DFT results

formula & symmetry & system & functional & remark & average volume per atom [Å^3/atom] & lab value \\
\hline
MoSiC2 & P3m1 & +1% biaxial strain in the (10-10) plane & PET-MAD-S 1.6 (machine-learned potential) & - & 12 & - \\
Co2NiPtSi4 & Pm, No. 6 & - & PET-OMat-S (machine-learned potential) & - & 13 & - \\
HfZr & P-6m2 & -1.5% biaxial strain in the (0001) plane & DFT-PBEsol & - & 22 & - \\
h-BN & - & at 3 GPa & DFT (LDA) & - & 8 & BN (P63/mmc) at ambient pressure: volume = 9.04 Å³/atom (diffraction) \\
AgMo3 & P4/mmm, No. 123 & - & DFT-PBE & - & 16 & - \\
Fe3Mn5Pt8 & Amm2 & - & DFT-PBEsol & not the ground state & 14 & - \\
Ga3In2P5 & C2, No. 5 & - & vdW-DF & - & 24 & - \\
B2 YZn & - & - & DFT-r2SCAN & - & 23 & volume = 22.56 Å³/atom (diffraction) \\
GaAlP2 & P-4m2 & - & LAK & - & 21 & - \\
Cs2I6Pd & I4/mmm, No. 139 & +1% biaxial strain parallel to (001) & WC & - & 40 & - \\
MnO6Sr2Ti & Fm-3m, No. 225 & +2.4% biaxial strain parallel to (001) & MACE-MPA-0 (machine-learned potential) & - & 12 & - \\
lacunar spinel AlMo4S8 & F-43m, No. 216 & - & DFT-PBEsol & - & 17 & volume = 17.65 Å³/atom (diffraction) \\
CoPtW2 & Pmm2, No. 25 & at 4 GPa & DFT (LDA) & - & 14 & - \\
PbHgSe2 & P3m1 & - & rev-vdW-DF2 & - & 33 & - \\
TiTaSi4 & P21/m & -1% biaxial strain in the (001) plane & PET-OMAD-S (machine-learned potential) & - & 14 & - \\
C2CrMo & P6_3/mmc, No. 194 & - & DFT-PBEsol & - & 9 & - \\
CoPt2Si6 & Immm, No. 71 & - & MACE-MPA-0 (machine-learned potential) & - & 15 & - \\
AsCoLi & P4/nmm, No. 129 & - & SevenNet-l3i5 (machine-learned potential) & - & 14 & - \\
GeN2Zn & R3m, No. 160 & - & PET-OMat-S (machine-learned potential) & - & 12 & GeN2Zn (Pna21): volume = 11.40 Å³/atom (diffraction) \\
Al9MnTaZn & P-6m2, No. 187 & - & DFT-PBE & - & 16 & - \\
Ba3Ti2SnO9 & Cmm2 & +1.2% uniaxial strain along [010] & rigid-ion Morse (force field) & doubtful & 13 & - \\
Al2CaHfO6 & R32, No. 155 & - & PET-OMAD-S (machine-learned potential) & - & 10 & - \\
Ni5Y & P6/mmm, No. 191 & - & MACE-MPA-0 (machine-learned potential) & - & 14 & volume = 13.58 Å³/atom (diffraction) \\
BiLiO6Sn2 & R3, No. 146 & at 2 GPa & PET-MAD-S 1.6+D3(BJ) (machine-learned potential) & - & 12 & - \\